When Al2 As1 P3 Sb2 in P3m1, No. 156 is calculated with DFT-PBEsol, the ρ_calc is 3.868 g/cc, the mean NN distance is 2.480 Å, the a-axis length is 3.887 Å, the unit-cell parameter c is 15.27 Å and the average distance from the Sb site to its 4 nearest neighbors is 2.727 Å.

We ran PET-OMAD-S (machine-learned potential) on B1 YS (-0.8% (001) biaxial strain) and found that its atomic volume is 20.0 Å³/atom. In the lab, unstrained YS (Fm-3m) shows a volume of 20.65 Å³/atom (diffraction).

When B1 Ga1 P3 Sb1 in P3m1, No. 156 is calculated with PET-OMAD-S (machine-learned potential), the ΔHf is 0.08 eV/atom.

We ran DFT-r2SCAN on zinc-blende AlP in F-43m (+3.6% shear strain between [110] and [001]) and found that its calculated min. direct gap is 3.677 eV. As measured, unstrained AlP (zincblende, F-43m) has a smallest direct gap of 3.62 eV (298 K).

When Ga3P2Sb in I-4m2 is calculated with PET-OMAD-S (machine-learned potential), the shear modulus (VRH average) is 35.80 GPa, the aggregate Young's modulus Y (VRH) is 90.87 GPa, the C11 is 118.8 GPa, the C12 is 28.17 GPa, the C13 is 49.02 GPa and the C33 is 99.83 GPa.

When Li2O in Fm-3m (-1% biaxial strain in the (001) plane) is calculated with rigid-ion Morse (force field), the atomic volume is 8.2 Å³/atom. When unstrained Li2O (Fm-3m) is measured, the volume is 8.22 Å³/atom (diffraction).

When In1 Na1 Se2 in R-3m, No. 166 is calculated with PBEsol on HSE06 bands+SOC, the spherically averaged electron mobility μn (300 K) is 79.70 cm²/Vs, the μe in the basal plane at 300 K is 87.66 cm²/Vs, the electron mobility μe in the c direction at 300 K is 63.79 cm²/Vs, the directionally averaged electron mobility in the plane of the applied strain at T = 300 K is 87.66 cm²/Vs, the electron mobility μ⊥ (perpendicular to the strained plane, T = 300 K) is 63.79 cm²/Vs and the μp at 300 K (isotropic average) is 10.74 cm²/Vs.

When A15 V3Sn is calculated with DFT-PBEsol, the ρ_calc is 7.667 g/cc, the mean NN distance is 2.522 Å, the a-axis length is 4.900 Å and the average distance from the Sn site to its 12 nearest neighbors is 2.739 Å. Experimentally, V3Sn (Pm-3n) has a = 4.96 Å (X-ray diffraction).

When Tc in Fm-3m is calculated with DFT-PBE, the C44 is 167.4 GPa, the intraband plasma frequency ωp (isotropic average) is 10.41 eV, the bulk resistivity × MFP, directional mean is 3.487 10⁻¹⁶ Ω m², the ν_VRH is 0.305, the speed of sound (longitudinal, polycrystalline) is 6.536 km/s and the speed of sound (shear waves, polycrystal) is 3.460 km/s. Experiment gives Tc (hcp, P63/mmc) a Poisson's ratio of 0.31, a longitudinal speed of sound of 6220 m/s, or 6.22 km/s (polycrystal, 298 K) and a transverse speed of sound of 3270 m/s (polycrystal, 298 K).

We ran DFT-r2SCAN on β-cristobalite SiO2 in I-42d and found that its atomic volume is 15.0 Å³/atom. Experiment gives SiO2 (P3221) a volume of 12.58 Å³/atom (298 K, diffraction).

When K2MgZnF6 in Fm-3m is calculated with PET-OMAD-S (machine-learned potential), the speed of sound (shear waves, polycrystal) is 3.327 km/s and the Debye temperature from elastic wave velocities is 468.6 K.

When In1 N2 Sc1 in R3m, No. 160 ((0001) plane strained biaxially by +1.6%, remaining dimensions unchanged) is calculated with DFT (LDA), the E_strained − E_unstrained is 8.214 meV/atom and the direction-averaged in-plane stress σip (positive for tension) is 5.474 GPa.

When hcp Re (-1.2% (0001) biaxial strain) is calculated with DFT-PBEsol (remark: without LO-TO splitting), the maximum zone-center phonon frequency (no LO-TO splitting) is 123 cm⁻¹.

When alpha-Ta2C in P-3m1, No. 164 is calculated with r2SCAN+rVV10, the average DOS within approximately ±0.2 eV of the Fermi level is 0.222 states/eV per atom.

When L12 TiPd3 is calculated with PW91, the mean Fermi velocity ⟨vF⟩ is 2.427 10⁵ m/s.

When Li3 Na5 Te4 in P-43m, No. 215 is calculated with DFT-r2SCAN, the reciprocal of the direction-averaged inverse hole effective mass is 0.668 m_e.